With PET-OMat-S (machine-learned potential), we obtain for Ta3BC3 (Imm2) a lowest zone-centre optic mode frequency (negative when imaginary) of 72.77 cm-1.
With r2SCAN+rVV10, we obtain for PoBiBr (P3m1) (uniaxial strain ε = +3% along [11-20]) a hole effective mass mh* harmonically averaged over directions of 0.941 m_0, a median energy of optical transitions of 3.243 eV, a strain-induced change in total energy of 3.635 meV/atom and a σ (uniaxial, tension positive) of 1.085 GPa.
Calculations on Fe4Ir2GaGe (P-4m2) with LAK yield a net spin moment of 1.48 μ_B/atom.
With LDA, we obtain for ordered Mg0.4Cd0.4Zn0.2S (Cm) a calculated direct band gap of 1.968 eV.
Calculations on ZnGeTe (P3m1) with rVV10 yield a formation energy of 0.04 eV/atom.
Calculations on FeZn6 (Fm-3m) with MACE-MPA-0 (machine-learned potential) yield an atomic volume of 14.9 Å3/atom.
Calculations on PdS6Br2 (P-1) (+0.5% uniaxial strain along [001]) with r2SCAN+rVV10 yield a longest S bond length in the first coordination shell of 2.296 Å and an avg. transverse strain εT of -0.185 %.
Calculations on 4Hb-TaSe2 ((10-10) biaxial strain, ε = -1.2%) with r2SCAN+D3(BJ) yield a unit cell dimension c of 24.91 Å, a ρ of 8.736 g/cm^3, a mean NN distance of 2.584 Å, a shortest Se nearest-neighbour distance of 2.582 Å, a longest Se bond length in the first coordination shell of 2.598 Å and a lattice strain perpendicular to the (10-10) planes of 0.413 %. Measurements on unstrained TaSe2 (2H, P63/mmc) find a density of 8.66 g/cm³. Measurements on unstrained TaSe2 (4H(b), P63/mmc) find a = 3.46, c = 25.18 Å.
With PBEsol, we obtain for In2Si2O7 (P2_1/m) (uniaxial strain ε = -0.75% along [100]) (remark: doubtful) a hole effective mass mh* harmonically averaged over directions of 3.772 m_0.
With v2-sregTM, we obtain for Ni5AlAs (P4/mmm) a reflectance R at λ = 589 nm of 65.25 %, a refractive index at 589 nm of 2.330, a k (589 nm) of 3.966, a refractive index at 193 nm of 1.582 and a k (193 nm) of 1.987.
Calculations on Cs2TiF2Cl4 (C2/m) with HSE06+BSE yield a binding energy Eb of the lowest-energy direct exciton of 2.070 eV and an EX (lowest bright state) of 1.679 eV.
Calculations on W3Si5C8 (P3m1) with PET-OMat-S (machine-learned potential) yield a lowest zone-centre optic mode frequency (negative when imaginary) of 43.32 cm-1.
Calculations on Pb3Ti2SnO9 (Cm) (uniaxial strain ε = -3% along [001]) with r2SCAN yield a unit-cell parameter a of 10.02 Å, a cell parameter along the b axis of 5.679 Å, a unit cell dimension c of 6.735 Å, a ρ of 8.490 g/cm^3, a mean NN distance of 2.033 Å and a shortest Sn nearest-neighbour distance of 2.000 Å.
Calculations on B7N3P3As (Imm2) (uniaxial strain ε = +2.4% along [001]) with PBEsol yield an atomic volume of 9.3 Å3/atom.
Calculations on Ti2MoNi (Fm-3m) with PET-OMat-S (machine-learned potential) yield a formation energy of -0.28 eV/atom.
With r2SCAN, we obtain for HfTa3O6 (R-3) a formation energy of -2.94 eV/atom.
With PBEsol, we obtain for ZrMnO4 (P2_1/c) a formation energy of -2.56 eV/atom.
Calculations on ordered SnS0.2Se0.8 (I4/m) with PET-OMat-S (machine-learned potential) yield a formation energy of -0.43 eV/atom.
With PBEsol+SOC, we obtain for L10 CoPt (P4/mmm) ((001) biaxial strain, ε = -0.75%) an electronic DOS in a window of about ±0.2 eV centered on the Fermi energy of 1.096 states/eV per atom, a maximum spin magnetic moment on a single atom of 1.759 Bohr magnetons and a largest magnitude of the atomic orbital moment μL of 0.089 Bohr magnetons. When CoPt (P4/mmm) is measured, the ordered moment is 1.7 μB (for Co, on a powder).
With r2SCAN, we obtain for In4HgTe3 (Cmmm) a ρ of 7.180 g/cm^3 and a mean NN distance of 3.087 Å.
With HSE06, we obtain for Bi3SbS3 (P2_1/m) ((100) biaxial strain, ε = -2%) a calculated direct band gap of 1.172 eV.
Calculations on C8H12S4 (P-1) (1.5 GPa) with PET-OMat-S+D3(BJ) (machine-learned potential) yield an atomic volume of 9.8 Å3/atom.
Calculations on Mg2HfGeO6 (R3) (R3 chemical order, 54% hetero-pairs) with rMS-RPBEl (remark: doubtful: it includes the strain energy of another functional's geometry) yield a formation energy of -2.47 eV/atom.
With HSE06, we obtain for Na2Se5 (C2/m) a unit-cell parameter a of 9.401 Å, a cell parameter along the b axis of 7.946 Å, a unit cell dimension c of 5.121 Å, a ρ of 4.143 g/cm^3, a mean NN distance of 2.591 Å and an angle between the a and c axes of the conventional cell of 112.5 deg.
Calculations on ordered CuBSTe0.5Se0.5 (C2) with rev-vdW-DF2 yield a formation energy of -0.18 eV/atom.
With HLE17, we obtain for CuAlS2 (P42/m) (on the lattice of CuAlSe2) (remark: doubtful) a hole effective mass mh* harmonically averaged over directions of 1.753 m_0. In the lab, unstrained CuAlS2 (I-42d) shows a hole mass of 1.1 m_e (single crystal, heavy holes, topmost valence band V1, from exciton translation mass 1.0-1.3, exciton reflectivity analysis).
Calculations on ZnWO4 (I4_1/a) with PBEsol yield a formation energy of -1.86 eV/atom. Experimentally, ZnWO4 (P2/c) has a formation enthalpy of -293 kcal/mol (298 K).
Calculations on RaCrS2 (P4/nmm) with r2SCAN yield an electronic DOS in a window of about ±0.2 eV centered on the Fermi energy of 0.179 states/eV per atom, a degree of spin polarisation around EF of 100 %, a Voigt–Reuss–Hill shear modulus of 28.20 GPa, an E_Hill of 72.22 GPa, an elastic modulus C11 of 103.2 GPa and an elastic modulus C12 of 57.30 GPa.
Calculations on Ta7Fe (Im-3m) with PBEsol yield a bulk modulus K of 212 GPa.
Calculations on SnSc2Se4 (R-3m) with r2SCAN+rVV10 (remark: doubtful: two programs disagree under rev-vdW-DF2) yield a unit cell dimension c of 38.99 Å.
Calculations on SnPd2Cu (P4/mmm) with HSE06 yield a bulk modulus K of 147 GPa.
Calculations on VPtS2Se2 (Pm) with rev-vdW-DF2 yield a formation energy of -0.57 eV/atom.